{"formula": "Mg4Ta4FeRu3Ni4", "sg": "P-43m, no. 215", "xc": "SG4", "density of states within about 0.4 eV of the Fermi level [states/eV per atom]": 0.666}
{"formula": "Ti2SiMoC4", "sg": "P3m1, no. 156", "xc": "HSE06", "density of states within about 0.4 eV of the Fermi level [states/eV per atom]": 0.259}
{"formula": "TiNiSi-type MnCoGe", "case": "+2.25% shear deformation between [100] and [001]", "xc": "PBEsol", "density of states within about 0.4 eV of the Fermi level [states/eV per atom]": 0.619, "spin polarisation near the Fermi level [%]": -31.64, "largest spin moment on one atom [μB]": 2.980, "energy relative to the unstrained cell [meV/atom]": 1.325, "shear stress [GPa]": 1.512, "experiment": "unstrained MnCoGe (Pnma): ordered moment 3.54 μB (for Mn, 1.2 K, neutron powder diffraction)"}
{"formula": "MgCu5S5Se", "sg": "P3m1, no. 156", "case": "(0001)-plane biaxial strain: -1.5%", "xc": "MS-PBEl", "density of states within about 0.4 eV of the Fermi level [states/eV per atom]": 0.675, "energy relative to the unstrained cell [meV/atom]": 3.583, "mean in-plane stress, positive in tension [GPa]": -1.592}
{"formula": "ordered TiMo0.5W0.5Ag3Al3", "sg": "Fmmm, no. 69", "case": "+2.4% [010] uniaxial strain, lateral dimensions fixed", "xc": "PBEsol", "density of states within about 0.4 eV of the Fermi level [states/eV per atom]": 0.710, "energy relative to the unstrained cell [meV/atom]": 5.394, "uniaxial stress, positive in tension [GPa]": 4.467}
{"formula": "PtNi3", "sg": "I4/mmm", "case": "spins ferromagnetic", "xc": "r2SCAN", "density of states within about 0.4 eV of the Fermi level [states/eV per atom]": 1.130, "spin polarisation near the Fermi level [%]": -71.84, "largest spin moment on one atom [μB]": 0.833}
{"formula": "Zn2SnPbAs2Sb2", "sg": "C2, no. 5", "xc": "HSE06", "density of states within about 0.4 eV of the Fermi level [states/eV per atom]": 0.065}
{"formula": "Sc3TiP2", "sg": "P63/mmc", "case": "at 6 GPa", "xc": "vdW-DF2", "density of states within about 0.4 eV of the Fermi level [states/eV per atom]": 0.892}